{"formula": "Y4AsPTe2", "sg": "No. 10", "xc": "r²SCAN+rVV10", "atomic volume [Å³ per atom]": 26.2}
{"formula": "Mg-Ag-In compound Mg6Ag2In", "sg": "No. 71", "xc": "r2SCAN meta-GGA", "atomic volume [Å³ per atom]": 21.5}
{"formula": "Ag2InGeS4", "sg": "No. 82", "xc": "r2SCAN meta-GGA", "atomic volume [Å³ per atom]": 24.0}
{"formula": "La2Fe2O5S2", "sg": "No. 12", "xc": "r2SCAN meta-GGA", "atomic volume [Å³ per atom]": 17.1}
{"formula": "Sc-Ga-Al compound Sc3Ga2Al4", "sg": "No. 12", "xc": "r2SCAN meta-GGA", "atomic volume [Å³ per atom]": 17.9}
{"formula": "rubidium strontium calcium chloride Rb2SrCaCl6", "sg": "No. 14", "xc": "r²SCAN+rVV10", "atomic volume [Å³ per atom]": 31.0}
{"formula": "Mg-Zn-Al compound Mg3ZnAl", "sg": "No. 12", "xc": "r2SCAN meta-GGA", "atomic volume [Å³ per atom]": 19.9}
{"formula": "Rh-Pb compound RhPb", "sg": "No. 191", "xc": "r2SCAN meta-GGA", "atomic volume [Å³ per atom]": 20.9, "lab value": "volume = 20.61 Å³/atom (diffraction)"}
{"formula": "NbPCl10", "sg": "P-1", "xc": "r²SCAN+rVV10", "atomic volume [Å³ per atom]": 25.7}
{"formula": "V-Au compound V3Au", "sg": "No. 65", "xc": "r2SCAN meta-GGA", "atomic volume [Å³ per atom]": 14.6, "lab value": "V3Au (Pm-3m): volume = 15.57 Å³/atom (diffraction)"}
{"formula": "thallium beryllium chloride Tl2BeCl4", "sg": "No. 11", "xc": "r²SCAN+rVV10", "atomic volume [Å³ per atom]": 25.9}
{"formula": "barium calcium germanide BaCaGe3", "sg": "No. 63", "xc": "r2SCAN meta-GGA", "atomic volume [Å³ per atom]": 27.3}
{"formula": "calcium gold nitride Ca6Au3N", "sg": "No. 14", "xc": "r2SCAN meta-GGA", "atomic volume [Å³ per atom]": 25.9}
{"formula": "Li-Ce-Cd compound LiCeCd6", "sg": "No. 123", "xc": "r2SCAN meta-GGA", "atomic volume [Å³ per atom]": 22.4}
{"formula": "Hf-Zr-Fe compound Hf2ZrFe9", "sg": "No. 166", "xc": "r2SCAN meta-GGA", "atomic volume [Å³ per atom]": 14.0}
{"formula": "SrZn2GeSi", "sg": "No. 107", "xc": "r2SCAN meta-GGA", "atomic volume [Å³ per atom]": 19.6}
{"formula": "TcSi", "sg": "P213", "xc": "r2SCAN meta-GGA", "atomic volume [Å³ per atom]": 13.3}
{"formula": "C9H7Mo2N7O6", "sg": "No. 2", "xc": "r²SCAN+rVV10", "atomic volume [Å³ per atom]": 10.9}
{"formula": "Tl3Nd2PmSe6", "sg": "C2/m", "xc": "r²SCAN+rVV10", "atomic volume [Å³ per atom]": 30.2}
{"formula": "C7H5BrO3", "sg": "No. 2", "xc": "r²SCAN+rVV10", "atomic volume [Å³ per atom]": 10.9, "lab value": "volume = 11.36 Å³/atom (120 K, diffraction)"}
{"formula": "potassium cadmium neptunium chloride KCdNpCl6", "sg": "No. 163", "xc": "r²SCAN+U", "atomic volume [Å³ per atom]": 31.9}
{"formula": "FeNb4S8", "sg": "C2/m", "xc": "r²SCAN+rVV10", "atomic volume [Å³ per atom]": 17.9}
{"formula": "Rb6Ge2O7", "sg": "No. 14", "xc": "r2SCAN meta-GGA", "atomic volume [Å³ per atom]": 20.4}
{"formula": "C12H8Cl2N4Ni", "sg": "No. 14", "xc": "r²SCAN+rVV10", "atomic volume [Å³ per atom]": 11.7}
{"formula": "Th2In", "sg": "I4/mcm", "xc": "r2SCAN meta-GGA", "atomic volume [Å³ per atom]": 30.8}
{"formula": "KLiSbBr6", "sg": "No. 149", "xc": "r²SCAN+rVV10", "atomic volume [Å³ per atom]": 32.6}
{"formula": "Tl3LaSb2Te6", "sg": "C2/m", "xc": "r²SCAN+rVV10", "atomic volume [Å³ per atom]": 34.8}
{"formula": "Ba3CaLa2Cu6O13", "sg": "No. 8", "xc": "r2SCAN meta-GGA", "atomic volume [Å³ per atom]": 14.3}
{"formula": "Ta-W compound Ta6W", "sg": "No. 148", "xc": "r2SCAN meta-GGA", "atomic volume [Å³ per atom]": 17.7}
{"formula": "Sc-Cr-Bi compound Sc6CrBi2", "sg": "No. 189", "xc": "r2SCAN meta-GGA", "atomic volume [Å³ per atom]": 23.9}
{"formula": "sodium cerium scandium chloride Na2CeScCl8", "sg": "No. 10", "xc": "r²SCAN+U", "atomic volume [Å³ per atom]": 27.4}
{"formula": "strontium aluminum germanide Sr2Al3Ge", "sg": "No. 187", "xc": "r2SCAN meta-GGA", "atomic volume [Å³ per atom]": 26.9}